First-principles data

[r²SCAN+D3(BJ)-ATM] CdHgS2 in C2, +2.4% biaxial strain in the (010) plane (remark: doubtful): average ε∞ = 7.488, mean long-wavelength refractive index = 2.736
[DFT (r2SCAN)] In2GaBi3 in I-4m2, on the lattice of In2GaSb3: electronic density of states near the Fermi level (within about 0.2 eV) = 0.042 states/eV per atom
[MS-PBEl] Mo2CuAl9 in P312: average volume per atom = 15 Å^3/atom
[DFT (r2SCAN)] Co3Al2B2 in Cmmm: average volume per atom = 10 Å^3/atom
[DFT (LDA)] Sn3S3Se2Te in P3m1, on the lattice of Zr3S3Se2Te: electronic density of states near the Fermi level (within about 0.2 eV) = 0.192 states/eV per atom
[MACE-MPA-0 (machine-learned potential)] NbNiSn in F-43m: speed of sound (longitudinal, polycrystalline) = 5.702 km/s, aggregate shear-wave velocity VS = 3.057 km/s, elastic Debye temperature θD = 388.5 K
[PBEsol+DMFT] gamma-TiAl, +2.4% shear strain between [001] and [110]: largest paramagnetic-state d-shell local moment at long times = 0.309 μB, maximum short-time (τ = 0) d-shell moment = 1.662 μB, mass enhancement m*/m = 1.304
[OFR2] ScCo2Sn in Fm-3m, at 10 GPa: electronic density of states near the Fermi level (within about 0.2 eV) = 0.335 states/eV per atom, average Fermi velocity = 4.541 10⁵ m/s, spin polarization P close to the Fermi level = 80.68 %, largest atomic spin magnetic moment = 0.675 μB; vs observed: ScCo2Sn (Fm-3m) at ambient pressure: ordered moment 0.55 μB (for Co, magnetization at 5 K)